DFT results

crystal, space group, case, theory, remark, result, experiment
hexagonal diamond Sn, P6₃/mmc, -, GFN1-xTB (tight binding), -, lowest ω_opt(Γ) (< 0 if imaginary) 22.13 1/cm, -
Sr2HfZrO6, I4/m, -, DFT (PBE), -, electron effective mass 0.67 m₀, -
Fe3CoPt3Ni5, Pmm2, "+3% biaxial strain in the (001) plane, other dimensions held", PET-OMat-S (machine-learned potential), -, strain energy per atom 26.73 meV per atom; mean in-plane stress σ∥ (positive = tensile) 10.89 GPa, -
InGa₃O₆, Cm, -, DFT (PBE), -, mean atomic volume 11.8 Å³ per atom, -
SrGa₂, P6/mmm, -, PET-MAD-S 1.6 (machine-learned potential), -, shear modulus (VRH average) 34.73 GPa; Young's modulus (Voigt–Reuss–Hill average) 83.43 GPa; elastic modulus C11 111.1 GPa; elastic modulus C12 18.95 GPa; elastic modulus C13 24.26 GPa; elastic modulus C33 69.31 GPa, -
GeSi₃O₈, C2, pressurized to 9 GPa, DFT (PBEsol), -, mean atomic volume 11.0 Å³ per atom, -
MgCdTe₂, R3m, -, DFT (PBEsol), -, calculated density 4.814 g/cm^3; average distance from each atom to its closest neighbor 2.794 Å; unit cell dimension a 4.578 Å; c-axis lattice parameter 22.34 Å; avg. NN distance at the Cd site (4 neighbors) 2.812 Å, -
BaHgO₂, R3̄m, -, MACE-MPA-0 (machine-learned potential), -, elastic modulus C44 1.91 GPa; isotropic Poisson ratio (VRH) 0.422; aggregate compressional wave velocity VP 3.161 km/s; transverse elastic wave velocity in the polycrystal 1.158 km/s; Debye temperature from elastic constants 134.2 K, -
SnGe₃Si₂N₈, Pm, +1% isotropic strain within the (001) plane, hybrid DFT (HSE06), -, calculated E_gap 3.38 eV, -
ZnTiO3, Pna21, +1.5% biaxial strain in the (001) plane, rigid-ion Morse (force field), doubtful; without LO-TO splitting, ω_max(Γ) 799 1/cm, -
Mo₆BC₃, Amm2, -, PET-OMat-S (machine-learned potential), -, enthalpy of formation 0.07 eV per atom, -
zircon (ZrSiO₄), -, -1.5% isotropic strain within the (100) plane, DFT (PBE), -, mh* (harmonic average over directions) 2.258 m₀; strain energy per atom 8.266 meV per atom; mean in-plane stress σ∥ (positive = tensile) -7.991 GPa, -
GeSi₆C, Pm, +1% isotropic strain within the (010) plane, GFN1-xTB (tight binding), -, DOS within ~0.2 eV of EF 0.144 states/eV per atom; strain energy per atom 2.237 meV per atom; mean in-plane stress σ∥ (positive = tensile) 1.861 GPa, -
GeBi2Te4, R-3m, -, DFT (PBE), -, calculated E_gap 0.00 eV, band gap = 0.18 eV
HgZnSSe, P3m1, -, PET-OMat-S (machine-learned potential), -, enthalpy of formation -0.43 eV per atom, -
RuIr₂, Amm2, at the lattice parameters of RuCo₂, DFT (PBEsol), -, DOS within ~0.2 eV of EF 0.708 states/eV per atom, -
SrZn₁₃, Fm3̄c, -, DFT (PBEsol), -, unit cell dimension a 12.02 Å; calculated density 7.177 g/cm^3; average distance from each atom to its closest neighbor 2.590 Å; shortest Zn–neighbor distance in the first coordination shell 2.514 Å; maximum first-shell Zn–neighbour separation r_max 2.885 Å, "a = 12.239 Å (NaZn13 type (D2_3), X-ray diffraction)"
CuTi, Pm3̄m, at the lattice parameters of CuZr, DFT (r2SCAN), doubtful, total magnetic moment per atom 0.51 μB/atom, -
WMoSe₄, P6̄m2, -0.8% isotropic strain within the (0001) plane, PBE+D3(BJ), -, calculated lowest direct band-gap energy E_dir 1.413 eV, "unstrained WMoSe4 (alloy, P63/mmc): smallest direct gap = 1.56 eV (optical absorption at room temperature)"
Pb₄SSe₃, Pmmm, -, DFT (PBEsol), -, calculated density 8.213 g/cm^3; average distance from each atom to its closest neighbor 3.008 Å; unit cell dimension a 4.278 Å; unit-cell parameter b 6.059 Å; c-axis lattice parameter 8.562 Å; avg. NN distance at the Pb site (6 neighbors) 3.027 Å, -
Hf₄Ti₃N₇, R3̄m, "+4.5% uniaxial deformation along [0001], cell otherwise fixed", DFT (r2SCAN), -, average distance from each atom to its closest neighbor 2.227 Å; shortest Hf–neighbor distance in the first coordination shell 2.248 Å; maximum first-shell Hf–neighbour separation r_max 2.286 Å, -
Nb₂TiCrN₄, P2/m, at the lattice parameters of Hf₂TiCrN₄, DFT (PBE), -, average distance from each atom to its closest neighbor 2.162 Å; avg. NN distance at the Nb site (6 neighbors) 2.235 Å, -
ZrTiSi₄, C2/m, +1% isotropic strain within the (010) plane, DFT (r2SCAN), -, unit cell dimension a 14.40 Å; unit-cell parameter b 3.594 Å; c-axis lattice parameter 7.303 Å; calculated density 4.418 g/cm^3; average distance from each atom to its closest neighbor 2.523 Å; shortest Si–neighbor distance in the first coordination shell 2.337 Å, -
cubic BaF₂, -, "ε_[111] = -0.8%, uniaxial", DFT-LDA, -, average electronic part of the relative permittivity 2.375, unstrained BaF2 (Fm-3m): electronic permittivity = 2.15
B2NP, R3m, +0.8% uniaxial strain along [0001], GFN1-xTB (tight binding), -, calculated E_gap 1.29 eV, -
dyscrasite (Ag₃Sb), Pmm2, +0.5% isotropic strain within the (001) plane, PET-OMAD-S (machine-learned potential), -, strain energy per atom 0.227 meV per atom; mean in-plane stress σ∥ (positive = tensile) 0.382 GPa, -
Cu₃TaSe₄, P4̄3m, -, DFT (PBE), -, enthalpy of formation -0.52 eV per atom, -
zinc-blende AlAs, -, -1% isotropic strain within the (001) plane, PBE+D3, -, lowest ω_opt(Γ) (< 0 if imaginary) 362.0 1/cm, -
tetragonal ZrOS, P4/nmm, +2% isotropic strain within the (001) plane, hybrid DFT (HSE06), -, calculated lowest direct band-gap energy E_dir 1.783 eV, -
Li4NCl, R-3m, -, DFT (PBE), doubtful, mh* (harmonic average over directions) 0.972 m₀, -
TaNbN₂, Pmm2, -, PET-MAD-S 1.6 (machine-learned potential), without LO-TO splitting, ω_max(Γ) 605 1/cm, -
YIn₃N₄, Cmmm, -1.5% isotropic strain within the (100) plane, MACE-MPA-0 (machine-learned potential), -, strain energy per atom 6.201 meV per atom; mean in-plane stress σ∥ (positive = tensile) -5.047 GPa, -